Calculations on α-Ti in P63/mmc with PBEsol yield a cell parameter a of 2.901 angstrom, a unit-cell parameter c of 4.589 angstrom, a D_calc of 4.755 g/cm^3, an average nearest-neighbour interatomic distance of 2.841 angstrom, a d_min(Ti–first shell) of 2.841 angstrom and a largest Ti–ligand distance in the first coordination shell of 2.901 angstrom. As measured, it has a = 2.95, c = 4.681 Å (α (hcp), XRD) and a density of 4.5 g/cm³ (wire).
With rev-vdW-DF2, we obtain for ZnGeO2 in C2/m (at 1.5 GPa) a cell parameter a of 4.405 angstrom, a lattice constant b of 4.255 angstrom, a unit-cell parameter c of 10.06 angstrom, a D_calc of 5.994 g/cm^3, an average nearest-neighbour interatomic distance of 2.041 angstrom and a d_min(Zn–first shell) of 2.104 angstrom.
Calculations on Y2InGaO6 in P-6m2 (at 6 GPa) with PBEsol yield a cell parameter a of 3.552 angstrom, a unit-cell parameter c of 11.65 angstrom, a D_calc of 5.977 g/cm^3, an average nearest-neighbour interatomic distance of 2.037 angstrom and a ⟨d⟩ from the Y site to its 6 NNs of 2.258 angstrom.
Calculations on Tl3AsSe3 in R3m with r2SCAN yield a cell parameter a of 10.08 angstrom, a unit-cell parameter c of 7.193 angstrom, a D_calc of 7.282 g/cm^3 and an average nearest-neighbour interatomic distance of 2.733 angstrom. Experimentally, Tl3AsSe3 (R3m) has a = 9.87, c = 7.094 Å (diffraction) and a density of 7.83 g/cm³.
Calculations on SnSi2O6 in C222 with PBEsol yield a cell parameter a of 5.217 angstrom, a lattice constant b of 9.554 angstrom, a unit-cell parameter c of 5.874 angstrom, a D_calc of 3.073 g/cm^3, an average nearest-neighbour interatomic distance of 1.654 angstrom and a d_min(Sn–first shell) of 1.928 angstrom.
Calculations on PbCdSSe in P63mc (uniaxial strain ∥ [0001]: -0.75%) with PBE yield a cell parameter a of 4.191 angstrom, a unit-cell parameter c of 15.54 angstrom, a D_calc of 6.050 g/cm^3, an average nearest-neighbour interatomic distance of 2.691 angstrom, a d_min(Cd–first shell) of 2.588 angstrom and a largest Cd–ligand distance in the first coordination shell of 2.710 angstrom.
Calculations on In7Ga in Cmmm (uniaxial strain ∥ [100]: +0.75%) with PBE yield a cell parameter a of 6.519 angstrom, a lattice constant b of 9.753 angstrom, a unit-cell parameter c of 6.664 angstrom, a D_calc of 6.846 g/cm^3, an average nearest-neighbour interatomic distance of 3.260 angstrom and a d_min(In–first shell) of 3.260 angstrom.
Calculations on Sc2TaNbO8 in I-4 with r2SCAN yield a cell parameter a of 4.995 angstrom, a unit-cell parameter c of 10.49 angstrom, a D_calc of 6.242 g/cm^3 and an average nearest-neighbour interatomic distance of 1.932 angstrom.
With PBE+D3(BJ), we obtain for In4TeSeS2 in P3m1 ((0001)-plane biaxial strain: -1.5%) a cell parameter a of 3.976 angstrom, a unit-cell parameter c of 16.73 angstrom, a D_calc of 5.293 g/cm^3, an average nearest-neighbour interatomic distance of 2.638 angstrom, a d_min(S–first shell) of 2.561 angstrom and a largest S–ligand distance in the first coordination shell of 2.563 angstrom.
Calculations on Ba2SrTi3O9 in Cmmm (uniaxial strain ∥ [010]: -3.6%) with PBE yield a cell parameter a of 5.687 angstrom, a lattice constant b of 16.32 angstrom, a unit-cell parameter c of 4.036 angstrom, a D_calc of 5.761 g/cm^3, an average nearest-neighbour interatomic distance of 2.121 angstrom and a d_min(Ba–first shell) of 2.726 angstrom.
With PBEsol, we obtain for Ru3Ir2Co in C2/m ((100)-plane biaxial strain: -1%) a cell parameter a of 8.823 angstrom, a lattice constant b of 2.633 angstrom, a unit-cell parameter c of 7.355 angstrom, a D_calc of 16.01 g/cm^3, an average nearest-neighbour interatomic distance of 2.581 angstrom and a d_min(Co–first shell) of 2.569 angstrom.
With PBEsol, we obtain for Cs4RhAuC4 in P-3m1 a cell parameter a of 5.617 angstrom, a unit-cell parameter c of 10.44 angstrom, a D_calc of 5.119 g/cm^3 and an average nearest-neighbour interatomic distance of 2.222 angstrom.
With PBE, we obtain for Na7CrP4 in Pmn21 a cell parameter a of 8.799 angstrom, a lattice constant b of 8.055 angstrom and a unit-cell parameter c of 7.357 angstrom.
With PBEsol, we obtain for cubic BaTiO3 in Pm-3m a cell parameter a of 3.979 angstrom, a D_calc of 6.149 g/cm^3, an average nearest-neighbour interatomic distance of 2.154 angstrom, a d_min(Ba–first shell) of 2.813 angstrom and a largest Ba–ligand distance in the first coordination shell of 2.813 angstrom. Measurements on it find a = 4.009 Å (cubic, above 120 C) and a density of 6 g/cm³ (cubic perovskite, approximate).
Calculations on ScTaO2 in Pnnm with PBEsol yield a cell parameter a of 4.942 angstrom, a lattice constant b of 6.088 angstrom, a unit-cell parameter c of 2.831 angstrom, a D_calc of 10.06 g/cm^3, an average nearest-neighbour interatomic distance of 2.234 angstrom and a d_min(O–first shell) of 2.234 angstrom.
With PBE, we obtain for Hf3ZrO8 in Amm2 a cell parameter a of 3.598 angstrom, a lattice constant b of 7.192 angstrom, a unit-cell parameter c of 10.48 angstrom, a D_calc of 9.239 g/cm^3, an average nearest-neighbour interatomic distance of 2.066 angstrom and a d_min(O–first shell) of 2.062 angstrom.
With rev-vdW-DF2, we obtain for NbWSSe3 in P3m1 a cell parameter a of 3.345 angstrom, a unit-cell parameter c of 12.74 angstrom, a D_calc of 7.337 g/cm^3 and an average nearest-neighbour interatomic distance of 2.532 angstrom.
Calculations on LuNbO4 in P2/c ((001)-plane biaxial strain: -0.75%) with r2SCAN yield a cell parameter a of 5.021 angstrom, a lattice constant b of 5.323 angstrom, a unit-cell parameter c of 5.284 angstrom, a D_calc of 7.835 g/cm^3, an average nearest-neighbour interatomic distance of 1.959 angstrom and a d_min(O–first shell) of 1.858 angstrom.
With PBEsol, we obtain for Nb4AlC3 in P63/mmc (at 2 GPa) a cell parameter a of 3.112 angstrom, a unit-cell parameter c of 24.04 angstrom, a D_calc of 7.158 g/cm^3, an average nearest-neighbour interatomic distance of 2.261 angstrom, a d_min(Al–first shell) of 2.865 angstrom and a largest Al–ligand distance in the first coordination shell of 3.112 angstrom. Experimentally, Nb4AlC3 (413 MAX phase, P63/mmc) at ambient pressure has a density of 7 g/cm³. Experimentally, Nb4AlC3 (P63/mmc) at ambient pressure has a = 3.13, c = 24.12 Å.
With LDA, we obtain for Sc2InAlO6 in R3 (R3 order with 100% unlike pairs) a cell parameter a of 5.193 angstrom, a unit-cell parameter c of 13.85 angstrom, a D_calc of 5.047 g/cm^3 and an average nearest-neighbour interatomic distance of 1.963 angstrom.
Calculations on BaAgBi in P63/mmc with r2SCAN yield a cell parameter a of 4.982 angstrom, a unit-cell parameter c of 9.337 angstrom, a D_calc of 7.516 g/cm^3, an average nearest-neighbour interatomic distance of 3.152 angstrom, a d_min(Bi–first shell) of 2.876 angstrom and a largest Bi–ligand distance in the first coordination shell of 2.876 angstrom. When it is measured, a = 4.953, c = 9.146 Å.
With r2SCAN, we obtain for ScRuGe in P-62m ((0001)-plane biaxial strain: -3.6%) a cell parameter a of 6.712 angstrom, a unit-cell parameter c of 3.626 angstrom, a D_calc of 7.700 g/cm^3, an average nearest-neighbour interatomic distance of 2.575 angstrom, a d_min(Sc–first shell) of 2.724 angstrom and a largest Sc–ligand distance in the first coordination shell of 3.002 angstrom. Experimentally, unstrained ScRuGe (P-62m) has a = 6.948 Å (Guinier powder X-ray diffraction).
With PBE, we obtain for Ru3Ir in Pmm2 ((001)-plane biaxial strain: +1.5%) a cell parameter a of 2.769 angstrom, a lattice constant b of 4.382 angstrom, a unit-cell parameter c of 4.689 angstrom, a D_calc of 14.46 g/cm^3, an average nearest-neighbour interatomic distance of 2.695 angstrom and a d_min(Ir–first shell) of 2.699 angstrom.
Calculations on Ga3AlP3As in P3m1 with PBEsol yield a cell parameter a of 3.879 angstrom, a unit-cell parameter c of 12.78 angstrom, a D_calc of 4.029 g/cm^3 and an average nearest-neighbour interatomic distance of 2.372 angstrom.